Compound & Space group & Case & Method & Remark & Highest optical phonon frequency at Γ [1/cm] & experimental value \\
\hline
calcium palladium boride CaPd₃B & P4mm & shear strain of +3% between the [001] and [110] directions & PET-OMat-S (machine-learned potential) & without LO-TO splitting & 470 & - \\
strontium copper nitride Sr₄Cu₂N & I4/mmm & - & DFT-PBEsol & without LO-TO splitting & 283 & - \\
Ti-Pb compound Ti₂Pb & Cmcm & - & DFT (r2SCAN) & without LO-TO splitting & 255 & - \\
strontium platinum gallium germanide Sr₂Pt₂GaGe & P4mm & - & optB88-vdW & without LO-TO splitting & 168 & - \\
Cd₄Hg₂STe₅ & P3m1 & (0001) in-plane biaxial strain of -2% & DFT (r2SCAN) & without LO-TO splitting & 264 & - \\
BaSi2 & P4332 & +1.5% uniaxial strain along [001], other dimensions held & DFT-PBEsol & without LO-TO splitting & 360 & BaSi2 (orthorhombic, Pnma): highest zone-centre phonon = 486 cm⁻¹ (film, Raman microscopy) \\
magnesium cadmium zinc sulfide MgCd₂Zn₂S₅ & Imm2 & (001) in-plane biaxial strain of +0.5% & PET-OMat-S (machine-learned potential) & without LO-TO splitting & 369 & - \\
VRu2Zn & P4/mmm & -1.5% uniaxial strain along [110], other dimensions held & hybrid DFT (HSE06) & without LO-TO splitting & 305 & - \\